First-principles data

PBE predicts that MnAs in P63/mmc (with the lattice vectors of MnSb) has a magnetic moment of 1.76 μB/atom. When unstrained MnAs (NiAs type, P63/mmc) is measured, the saturation moment per atom is 1.7 μB (0 K).

PBE gives B20 CoGe a magnetic moment of 0.00 μB/atom.

PBEsol gives TiMo2Si6 in C222 a volume of 13.4 Å³/atom.

r2SCAN gives BaSrHfTiO6 in Cm a shortest distance from Ba to its first shell of neighbours of 2.835 Å and a longest distance from Ba to its first shell of neighbours of 2.885 Å.

PBE+U predicts that CoRhO3 in Cmcm has a formation energy of -1.19 eV/atom.

r2SCAN predicts that hcp La in P63/mmc has a volume of 38.0 Å³/atom. In experiments on La (Fm-3m), the volume is 37.30 Å³/atom (diffraction).

r2SCAN+D4 predicts that wurtzite MgO in P63mc (+5.4% shear strain between [1-100] and [0001]) has an electron effective mass of 0.36 m_e.

GFN1-xTB (tight binding) predicts that a 2D form of WMoS4 (uniaxially strained in-plane by -1%, normal to a shortest lattice vector) has an electron effective mass of 0.51 m_e.

PBEsol gives Hf2TiCrN4 in P2/m (+1.5% biaxial strain in the (100) plane) a density of states within about 0.4 eV of the Fermi level of 0.437 states/eV per atom and a largest spin moment on one atom of 1.908 μB.

PBEsol predicts that HfZr2TiO8 in Pm (remark: doubtful) has an electron effective mass of 2.92 m_e.

PBE predicts that Ni3GeSi2 in Pmm2 (+1% (001) biaxial strain) has a density of states within about 0.4 eV of the Fermi level of 0.309 states/eV per atom, an energy relative to the unstrained cell of 2.126 meV/atom and a mean in-plane stress, positive in tension of 2.779 GPa.

MACE-MPA-0 (machine-learned potential) predicts that NaLiTa2O6 in R3 has a shear modulus (Hill average) of 70.67 GPa, a Young's modulus (Hill average) of 172.7 GPa, an elastic constant C11 of 200.6 GPa, an elastic constant C12 of 41.05 GPa, an elastic constant C13 of 60.77 GPa and an elastic constant C33 of 206.3 GPa.

PBEsol gives CrO in P42/mmc (+0.8% (001) biaxial strain) an electron effective mass of 0.63 m_e.

LDA gives Mg2SnSiN4 in I-4 (-3% (100) biaxial strain) a hole mass (harmonic mean over directions) of 0.974 m_e.

PBEsol predicts that YO in F-43m (+2% (110) biaxial strain) has a volume of 18.1 Å³/atom.

HSE06@PBE gives BiSbAs2O8 in Pm a calculated band gap of 4.37 eV.

PBEsol gives CSi3 in P3m1 a transverse speed of sound in a polycrystal of 4.537 km/s and an elastic Debye temperature of 616.9 K.

MACE-MPA-0 (machine-learned potential) predicts that NbV in Pm-3m has a volume of 15.7 Å³/atom.

r2SCAN+D3(BJ) gives CaZn2S2Te in Imm2 a calculated band gap of 1.03 eV.

PBE gives Na2ZnGe in Cmcm a volume of 23.7 Å³/atom. As measured, it has a volume of 23.45 Å³/atom (167 K, diffraction).

PBE+D3(BJ) predicts that CrBr2 in P-1 (+1% (001) biaxial strain) has a lattice constant a of 3.604 Å, a lattice constant b of 3.928 Å, a lattice constant c of 6.148 Å, a density of 4.517 g/cm³, a mean distance to the nearest neighbour of 2.522 Å and a shortest distance from Cr to its first shell of neighbours of 2.522 Å. Experiment gives unstrained CrBr2 (monoclinic, C2/m) a density of 4.356 g/cm³ (directly observed density).

rev-vdW-DF2 predicts that 4H-Cu in P63/mmc has a volume of 11.7 Å³/atom. Experimentally, Cu (Fm-3m) has a volume of 11.81 Å³/atom (diffraction).

PBEsol predicts that TiTaWAl9 in Fmm2 has a volume of 15.3 Å³/atom.

PBE predicts that K2TaNbO6 in Fm-3m has a volume of 13.0 Å³/atom.